DFT results

DFT-PBEsol run on rhombohedral ordered Hf0.5Ti0.5NiSi (R3m), -1.5% isotropic strain within the (0001) plane finished: calculated E_g^dir = 0.979 eV
DFT-PBEsol run on trigonal W2RuCo2Si4 (P3m1) finished: elastic stiffness constant C33 = 369.7 GPa, elastic stiffness constant C44 = 79.50 GPa, Voigt-Reuss-Hill Poisson ratio ν_VRH = 0.319, longitudinal sound velocity v_l (polycrystalline) = 6.093 km/s, polycrystalline shear wave velocity = 3.142 km/s, Debye temperature derived from elastic moduli = 431.6 K
DFT (r2SCAN) run on tetragonal TiW2Re4 (I4mm) finished: atomic volume = 15 Å^3/atom
MACE-MPA-0 (machine-learned potential) run on MnP-type nickel monosilicide (Pnma), shear strain of +4.5% between the [001] and [010] directions finished: strain energy E_s = 8.147 meV atom⁻¹, shear stress = 4.770 GPa
DFT-PBEsol run on trigonal YbCd2P2 (P-3m1) finished: G_VRH = 38.09 GPa, Hill-averaged Young's modulus = 96.24 GPa, elastic stiffness constant C11 = 125.8 GPa, elastic stiffness constant C12 = 47.78 GPa, elastic stiffness constant C13 = 40.64 GPa, elastic stiffness constant C33 = 103.9 GPa
RPA@r2SCAN run on monoclinic bismuth selenochloride (BiSeCl) (P21/m) finished: ΔE_f = -0.7 eV atom⁻¹
HSEsol run on tetragonal Y6Ir4AgAu (I4/mmm) finished: atomic volume = 20 Å^3/atom
DFT (r2SCAN) run on monoclinic HfCrNb2C4 (C2/m), antiferromagnetic order between adjacent (110) planes finished: calculated bandgap energy = 0.0 eV
rev-vdW-DF2 run on hexagonal FeCoSi (P63/mmc) finished: total magnetic moment per atom = 0.7 Bohr magnetons per atom
hybrid DFT (HSE06) run on Ag2POF5 (Imm2) finished: conduction-band effective mass = 0.60 mₑ
DFT-PBEsol run on orthorhombic ordered Mg0.25Cd0.75Se0.25Te0.75 (Amm2) finished: atomic volume = 32 Å^3/atom
HSEsol run on orthorhombic NiCuAl (Imma), under 6 GPa finished: atomic volume = 12 Å^3/atom
r2SCAN+D3(BJ) run on C14H10 (P21), at 2 GPa finished: atomic volume = 8 Å^3/atom; vs observed: C14H10 (P21) at ambient pressure: volume = 10.09 Å³/atom (diffraction)
MACE-MPA-0 (machine-learned potential) run on Pd7Al (I4/mmm), +0.8% biaxial strain in the (001) plane finished: atomic volume = 15 Å^3/atom
optB86b-vdW run on hexagonal WTiCrC3 (P-6m2), P-6m2 ordering, 14% unlike pairs (remark: doubtful: it includes the strain energy of another functional's geometry) finished: energy difference ΔE with respect to the P3m1 ordered configuration = -0.114 meV atom⁻¹
OFR2 run on tetragonal MgTaCo4Ga2 (P4/mmm), +2.25% uniaxial strain parallel to [110] finished: DOS within ~0.2 eV of E_F = 0.485 states/eV per atom, spin polarization near the Fermi level = 62.72 %, largest local spin magnetic moment μ_spin = 0.412 μB
DFT-PBEsol run on calcite-type InBO3 (R-3c), -2% uniaxial strain along [1-100] finished: atomic volume = 10 Å^3/atom; vs observed: unstrained InBO3 (R-3c): volume = 10.36 Å³/atom (296 K, diffraction)
DFT-PBEsol run on rhombohedral In4BNP4 (R3m), -2.4% uniaxial strain parallel to [0001] finished: calculated bandgap energy = 0.0 eV
rMS-RPBEl run on rhombohedral CdSc4Ir2 (R-3m) finished: atomic volume = 20 Å^3/atom
mBJ run on BaCa3Se4 (Cmmm) finished: harmonic average of the effective mass of holes over crystal directions = 0.592 mₑ
revTPSS run on monoclinic GaB3NP3 (Pm) finished: DOS within ~0.2 eV of E_F = 0.082 states/eV per atom
r2SCAN+rVV10 run on orthorhombic Mn2Fe3Pt2Ni (Pmm2) (remark: not the ground state; doubtful: it includes the strain energy of another functional's geometry) finished: ΔE_f = -0.3 eV atom⁻¹
r2SCAN+rVV10 run on tetragonal LaCoPb6 (P4/mmm) finished: DOS within ~0.2 eV of E_F = 0.735 states/eV per atom
DFT-PBEsol run on orthorhombic CaSn2Te3 (Immm) finished: conduction-band effective mass = 0.12 mₑ
PBEsol+DMFT run on tetragonal LaScRh2Te2 (P-4m2) finished: maximum long-time d-shell magnetic moment in the paramagnetic phase = 0.017 μB, largest instantaneous d-electron local moment = 1.107 μB
HSE06+D3 run on monoclinic C2N4O4Te3 (C2/c), -1.2% uniaxial strain parallel to [010] finished: largest O–ligand distance in the first coordination shell = 1.242 Å, mean strain normal to the load axis = 0.168 %
DFT (r2SCAN) run on monoclinic ZnN6 (C2), under 4 GPa finished: harmonic average of the effective mass of holes over crystal directions = 2.880 mₑ, median energy of optical excitations = 6.184 eV
hybrid DFT (HSE06) run on tetragonal TaPd (P4/mmm) (remark: without LO-TO splitting) finished: maximum zone-center phonon frequency (no LO-TO splitting) = 178 cm^-1
DFT (r2SCAN) run on LuC2 (C2/m) finished: DOS within ~0.2 eV of E_F = 0.086 states/eV per atom, G_VRH = 68.90 GPa, Hill-averaged Young's modulus = 175.8 GPa, Voigt-Reuss-Hill Poisson ratio ν_VRH = 0.276, longitudinal sound velocity v_l (polycrystalline) = 4.969 km/s, polycrystalline shear wave velocity = 2.766 km/s
rev-vdW-DF2 run on rhombohedral arsenic trichloride (AsCl3) (R-3), under 4 GPa finished: atomic volume = 22 Å^3/atom
DD-r2SCANH run on Y2S3 (P21/m), on the lattice of Bi2S3 finished: calculated E_g^dir = 3.520 eV; vs observed: unstrained Y2S3 (monoclinic, P21/m): band gap = 2.58 eV
DFT (LDA) run on cubic TaCo (Pm-3m) (remark: not the ground state) finished: DOS within ~0.2 eV of E_F = 1.446 states/eV per atom, avg. Fermi velocity v_F = 3.725 10⁵ m/s, largest local spin magnetic moment μ_spin = 0.000 μB